First-principles data

At the a search for surface states (r2SCAN+rVV10) level, BaAl2Te4 (P4/nbm) shows a calculated Eg(surface, semilocal) of 1.93 eV.
According to r2SCAN with independent particles and HSE06's gap, at 589 nm, layered perovskite Ca3Ti2O7 (gap: HSE06, wavelength: 589, thickness: 500) has a refractive index n at 589 nm (below the direct band gap) of 2.17 and a double refraction at 589 nm (if that is longer than the direct-gap wavelength) of 0.036.
At the DFT-r2SCAN level, KZnAs (P4/nmm) shows a ΔEf of -0.56 eV/atom.
At the r2SCAN+D4 level, LaSiBr (P-3m1) shows a total magnetic moment per atom of 0.00 Bohr magnetons per atom.
According to DFT-r2SCAN, the (001) facet of Ti3N2 (Immm) has a WF of 3.40 eV.
At the DFT-HSE06 level, Mg2HgCdS4 (I-42m) shows a calculated minimum vertical gap between the valence and conduction bands of 2.62 eV and a calculated electronic band gap Eg with SOC included of 2.60 eV.
At the the study of a defect (r2SCAN+rVV10, against HSE06's band edges) level, a hydrogen interstitial (H_i) in TbTeBr (Pmmn) shows a defect formation energy at mid-gap under the most favorable growth conditions of 1.59 eV.
According to DFT-PBEsol, the (001) facet of Ba11Sr4PdO16 (I4/mmm) (remark: may be polar) has a surface energy per unit area of 0.44 J m⁻².
According to DFT-r2SCAN, the (10-10) facet of LaRu3B2 (P6/mmm) (remark: on (10−10), O next to La, H to Ru) has a r²SCAN barrier height ΔE‡ for dissociating adsorbed H2O of 0.47 eV and an ETS(H2O dissociation, r²SCAN) of -0.5 eV.
According to DFT-r2SCAN, Cu4Hg8Ga3TaS16 (I-4) has a rigidity modulus of 20 GPa and an E of 55 GPa.
According to DFT-r2SCAN, β-Ga2Se3 (Cc) has a rigidity modulus of 23 GPa and an E of 57 GPa. Measurements on Ga2Se3 (F-43m) find a Young's modulus of 60.5 GPa (Berkovich nanoindentation).
According to DFT-r2SCAN, cubic LuH2 has a crystal density of 9.45 g/cm^3, an energy relative to competing phases of -27 meV atom⁻¹, an E_coh per atom of 3.76 eV/atom and a density of states at the Fermi energy of 0.18 per eV per atom. When it is measured, the density is 9.22 g/cm³ (fluorite).
At the r2SCAN+rVV10 level, Ge3Te4 (R-3m) shows an exfoliation energy per unit area of 23.4 meV Å⁻² and an exfoliation energy without dispersion correction of 7.19 meV Å⁻².
According to DFT-HSE06, CaGe4O9 (P321) has a calculated bandgap energy of 5.13 eV.
At the DFT-r2SCAN level, the (20-1) facet of RhPt2Bi4 (C2/m) shows a surface energy per unit area of 0.46 J m⁻².
According to DFT-HSE06, Be4TeO7 (F-43m) has a HSE06 Fermi surface complexity factor for electrons of 1, a HSE06 electron effective mass along the lightest direction of 0.35 m_0, a HSE06 conduction-band effective mass in the heavy-mass direction of 0.35 m_0, an assured n-type complexity factor calculated with the HSE06 hybrid functional of 1 and an assured electron DOS mass mde calculated with the HSE06 hybrid functional of 0.34 m_0.